Simulation summary

formula & space group & system & functional & result & experimental value \\
\hline
zinc aluminum selenide (ZnAl$_2$Se$_4$) & I$\bar{4}$2m, tetragonal & +2% biaxial strain in the (110) plane & DFT-HSE06 & min. optical phonon freq. at Γ (imag. as negative) 90.89 cm-1 & - \\
halite (common salt) & - & +1.6% biaxial strain in the (110) plane & DFT-PBEsol & min. optical phonon freq. at Γ (imag. as negative) 144.8 cm-1; mean high-frequency relative permittivity 2.550; long-wavelength refractive index n$_∞$ averaged over polarisation directions 1.597 & unstrained NaCl (Fm-3m): refractive index = 1.5442 (at 589 nm, 293 K); unstrained NaCl (NaCl structure, Fm-3m): electronic permittivity = 2.25 (square of refractive index) \\
Ca$_2$NiPtGa & Imm2, orthorhombic & - & MACE-MPA-0 (machine-learned potential) & min. optical phonon freq. at Γ (imag. as negative) 88.77 cm-1 & - \\
Ba$_3$Au$_2$Zn$_2$As$_4$ & P$\bar{3}$m1, trigonal & -1.5% uniaxial strain along [1-100] & DFT-r2SCAN & min. optical phonon freq. at Γ (imag. as negative) 34.39 cm-1 & - \\
Ba$_2$Au$_2$In & Immm, orthorhombic & - & PET-MAD-S 1.6 (machine-learned potential) & min. optical phonon freq. at Γ (imag. as negative) 39.68 cm-1 & - \\
CsNaSeF6 & P312 & +2% biaxial strain in the (0001) plane & DFT-PBEsol & min. optical phonon freq. at Γ (imag. as negative) 48.19 cm-1; mean high-frequency relative permittivity 2.127; long-wavelength refractive index n$_∞$ averaged over polarisation directions 1.458; n$_e$ − n$_o$ -0.008 & - \\
In$_2$AlN$_3$ & P3m1, trigonal & at 15 GPa & DFT-PBEsol & min. optical phonon freq. at Γ (imag. as negative) 55.19 cm-1; orientation-averaged phonon thermal conductivity at room temperature 62.18 W/mK; lattice contribution to the thermal conductivity normal to the c axis at room temperature 72.06 W/mK; phonon thermal conductivity along the c-axis at room temperature 42.42 W/mK; average lattice thermal conductivity of the isotopically pure crystal at room temperature 62.52 W/mK & - \\
ordered Sn$_{0.625}$Si$_{0.375}$ & Cm, monoclinic & - & DFT-r2SCAN & min. optical phonon freq. at Γ (imag. as negative) 42.71 cm-1 & - \\
TeSe2 & R-3m & +1.5% uniaxial strain along [1-100] & r2SCAN+D3(BJ) & min. optical phonon freq. at Γ (imag. as negative) 69.95 cm-1 & - \\
Ag$_2$HgBr$_2$I$_2$ & P1, triclinic & +1.5% biaxial strain in the (010) plane & DFT-PBEsol & min. optical phonon freq. at Γ (imag. as negative) 25.99 cm-1 & - \\
Br6 Na2 Th1 & P$\bar{3}$1m, No. 162 & - & HSE06+D3(BJ) & min. optical phonon freq. at Γ (imag. as negative) 23.89 cm-1 & - \\
NaMoCl$_6$ & R$\bar{3}$, rhombohedral & - & PET-OMat-S (machine-learned potential) & min. optical phonon freq. at Γ (imag. as negative) 52.81 cm-1 & - \\
zirconium disulphide (ZrS$_2$) & P2$_1$/m, monoclinic & - & DFT-PBEsol & min. optical phonon freq. at Γ (imag. as negative) 102.4 cm-1; orientation-averaged phonon thermal conductivity at room temperature 10.22 W/mK; average lattice thermal conductivity of the isotopically pure crystal at room temperature 10.52 W/mK & ZrS2 (P-3m1): thermal conductivity = 2.22 W/(m K) \\
La$_2$Cu$_3$Ge & Pmm2, orthorhombic & - & DFT-PBEsol & min. optical phonon freq. at Γ (imag. as negative) 69.36 cm-1; electron-phonon coupling constant λ 0.533; electron MFP at room temperature 4.011 nm & - \\
indium digermanate (In$_2$Ge$_2$O$_7$) & C2/m, monoclinic & at 12 GPa & DFT-PBEsol & min. optical phonon freq. at Γ (imag. as negative) -116.6 cm-1; mean high-frequency relative permittivity 3.903; long-wavelength refractive index n$_∞$ averaged over polarisation directions 1.976 & - \\
RbTlO & R3m & - & DFT (LDA) & min. optical phonon freq. at Γ (imag. as negative) 69.20 cm-1 & - \\
GaSeH & P1 & - & rev-vdW-DF2 & min. optical phonon freq. at Γ (imag. as negative) 43.80 cm-1 & - \\
In$_4$NAs$_3$ & Amm2, orthorhombic & -2.25% biaxial strain in the (001) plane, other dimensions held & DFT-HSE06 & min. optical phonon freq. at Γ (imag. as negative) 32.33 cm-1 & - \\
Al$_3$NP$_2$ & P$\bar{4}$m2, tetragonal & -1.5% uniaxial strain along [001] & DFT-r2SCAN & min. optical phonon freq. at Γ (imag. as negative) 103.1 cm-1; orientation-averaged phonon thermal conductivity at room temperature 33.48 W/mK; lattice contribution to the thermal conductivity normal to the c axis at room temperature 38.37 W/mK; phonon thermal conductivity along the c-axis at room temperature 23.68 W/mK; average lattice thermal conductivity of the isotopically pure crystal at room temperature 33.48 W/mK & - \\
Sc2S & P-3m1 & - & PET-MAD-S 1.6 (machine-learned potential) & min. optical phonon freq. at Γ (imag. as negative) 131.4 cm-1 & - \\
Hf$_3$SSe$_4$Te & P3m1, trigonal & +0.5% uniaxial strain along [11-20] & r2SCAN+D3(BJ) & min. optical phonon freq. at Γ (imag. as negative) 17.25 cm-1 & - \\
TaNbMoNi & F$\bar{4}$3m, cubic & - & DFT-PBEsol & min. optical phonon freq. at Γ (imag. as negative) 146.0 cm-1; electron-phonon coupling constant λ 0.883; electron MFP at room temperature 2.175 nm & - \\
ScTiAl4 & F-43m & on the lattice of ScHfAl4 & DFT-PBEsol & min. optical phonon freq. at Γ (imag. as negative) 131.6 cm-1 & - \\
AgAl$_2$AsTe$_2$ & I$\bar{4}$m2, tetragonal & - & DFT-PBEsol & min. optical phonon freq. at Γ (imag. as negative) 36.23 cm-1 & - \\